First-principles data

* Ca$_{2}$Li$_{2}$O$_{3}$ (#166): PBE0 volume 11.4 Å³/atom
* CsNi2P2 (I4/mmm): r2SCAN+rVV10 volume 20.5 Å³/atom
* TiPbF$_{6}$ (#148): DFT (r2SCAN) volume 13.0 Å³/atom
* InMgF$_{3}$ (#221): r2SCAN+rVV10 volume 13.3 Å³/atom
* NiNbB (#63): DFT (r2SCAN) volume 11.1 Å³/atom; vs experiment: volume = 11.41 Å³/atom (diffraction)
* rock-salt yttrium monotelluride: r2SCAN+rVV10 volume 28.9 Å³/atom; vs experiment: volume = 28.57 Å³/atom (diffraction)
* trirutile magnesium bismuthate: DFT (r2SCAN) volume 12.7 Å³/atom
* ordered AuI$_{0.5}$Br$_{0.5}$ (#67): r2SCAN+rVV10 volume 29.6 Å³/atom
* Sn$_{3}$CuOs$_{2}$Nb$_{3}$ (#9): DFT (r2SCAN) volume 19.6 Å³/atom
* ilmenite-type zinc metatitanate: DFT (r2SCAN) volume 10.3 Å³/atom
* MnICl (#59): r2SCAN+rVV10 volume 35.7 Å³/atom
* CuAsSe2 (Pnma): r2SCAN+rVV10 volume 21.8 Å³/atom
* HfLu$_{2}$O$_{4}$I$_{2}$ (#164): r2SCAN+D4 volume 18.3 Å³/atom
* HfNF (#166): r2SCAN+D4 volume 11.4 Å³/atom
* Ga$_{16}$Rh$_{2}$Ti$_{4}$H (#107), spin polarization neglected: DFT (r2SCAN) volume 15.2 Å³/atom
* CoAgS$_{2}$ (#160): r2SCAN+rVV10 volume 16.1 Å³/atom
* AlCuI$_{4}$ (#82): r2SCAN+rVV10 volume 35.4 Å³/atom
* Li3LaP2 (P-3m1): DFT (r2SCAN) volume 17.9 Å³/atom
* Lu3Ir (Pnma): DFT (r2SCAN) volume 24.5 Å³/atom
* Pt2I3Cl (P21): DFT (r2SCAN) volume 32.9 Å³/atom
* blue gold (In$_{2}$Au): r2SCAN+rVV10 volume 23.2 Å³/atom; vs experiment: volume = 22.91 Å³/atom (diffraction)
* PtTe5 (C2/m): r2SCAN+D4 volume 28.9 Å³/atom
* BeZnSr$_{2}$F$_{8}$ (#82): r2SCAN+rVV10 volume 13.3 Å³/atom
* LiRaPt2Al2 (P-3m1): r2SCAN+rVV10 volume 21.1 Å³/atom